Calculated properties

[HSE06] Sr3SbBO3 (space group P63/mmc): calculated minimum direct band gap = 3.03 eV, calculated energy gap including spin-orbit interaction = 2.76 eV
[r2SCAN] IrZr (space group Cmcm): Wulff shape elongation = 1.07, flatness of the equilibrium crystal shape = 1.04, surface area fraction of the dominant form on the equilibrium crystal shape = 34 %, mean surface energy of the equilibrium morphology = 1.905 J m⁻², E_f of a 5 nm nanoparticle = -0.696 eV atom⁻¹, sphericity Ψ of the equilibrium particle shape = 0.94
[r2SCAN] CuPt2Hf (space group Pmmn): magnetic moment = 0.0 μB per atom
[r²SCAN+rVV10] NdTe3 (space group Cmcm): mean atomic volume = 31 Å³/atom; vs experiment: NdTe3 (Ama2): volume 30.64 Å³/atom (diffraction)
[r²SCAN, with faces that a learned potential relaxed and DFT didn't] Ir2CaSr3O9 (space group P21/c), face: (1 0 0): E_form of a 5 nm particle from MLFF-relaxed slabs not re-relaxed in DFT = -2.049 eV atom⁻¹
[r2SCAN] NbScP (space group Pnma), C interstitial (C_i): C–host binding energy for a single guest atom = -0.96 eV, change in cell volume induced by one extra carbon atom = 6.5 Å3, net cell magnetic moment change ΔM for one added C atom = 0.00 Bohr magnetons
[r²SCANh] calcium orthostannate (space group Pbam): calculated VBM–CBM gap = 4.4 eV; vs experiment: band gap 5.05 eV
[HSE06] Ga4GeSb2Se (space group I-4): calculated minimum direct band gap = 0.89 eV, calculated energy gap including spin-orbit interaction = 0.73 eV
[r2SCAN] In2SnTe (space group I-42d): high-frequency dielectric constant ε∞ (r2SCAN) = 16.49
[r2SCAN] CrB-type AlHf (001) surface: electron work function = 3.9 eV
[r2SCAN] GaIr2CaGe (space group I4mm): B0 = 126 GPa
[a hydrogen-like model (on r²SCAN+rVV10's band mass)] SnCdSbP (space group Cc), Si at the Sb position (Si_Sb) (remark: a hydrogen-like estimate): EA − EV = 0.02 eV, energy separation between the deepest defect level and the nearest band edge = 0.02 eV
[HSE06] CaY2S2F4 (space group I4/mmm): calculated minimum direct band gap = 2.70 eV
[r2SCAN] MnPd3Cu4 (space group Immm): shear elastic modulus = 58 GPa, E-modulus = 155 GPa
[PBEsol] Zr3Si (110) surface (space group P42/n): electron work function = 3.5 eV
[the RPA on a reaction (on r²SCAN's orbitals, with some energies from r²SCAN)] Ga2MgSiN4 (space group Pmn21), reaction: uptake_O2 (remark: from its rivals): RPA energy released on O2 uptake = 7.31 eV per molecule
[r2SCAN] strontium dichromate (101) surface (space group P42/nmc): H2O adsorption energy (ΔE_ads) at a cationic metal or metalloid center = -1.05 eV, NH3 adsorption energy (ΔE_ads) at a cationic metal or metalloid center = -0.92 eV, E_ads(H2O) − E_ads(NH3) on a metal or metalloid ion = -0.13 eV
[r²SCAN+rVV10] CuErBaS3 (space group Cmcm): mass per unit volume = 5.74 g/cm^3, formation energy ΔEcp relative to the most competing phases = -74 meV per atom
[r2SCAN] GdBaO2 (space group R-3m), C interstitial (C_i) (remark: with one O atom pushed out of its site): change in cell volume induced by one extra carbon atom = 15.5 Å3
[the study of a defect (r²SCAN, against HSE06's band edges)] rankinite (tricalcium disilicate), Ni interstitial (Ni_i): defect formation energy (DFE) with EF at the center of the band gap, under defect-favoring growth conditions = 2.29 eV, formation energy of interstitial Ni at mid-gap, referenced to elemental Ni = 2.29 eV
[HSE06] alpha-silver gallium oxide (space group R-3m): mean atomic volume = 12 Å³/atom; vs experiment: AgGaO2 (Pna21): volume 13.59 Å³/atom (293 K, diffraction)
[HSE06] AlInCu2Te4 (space group I-4): calculated minimum direct band gap = 1.54 eV, calculated energy gap including spin-orbit interaction = 1.30 eV
[r2SCAN] Fe2Sc3Si3 (space group Cmcm): shear elastic modulus = 85 GPa, E-modulus = 203 GPa
[r²SCAN+rVV10] ZrNBr (space group R-3m): mass per unit volume = 5.47 g/cm^3, formation energy ΔEcp relative to the most competing phases = -189 meV per atom, cohesive energy per atom = 6.03 eV atom⁻¹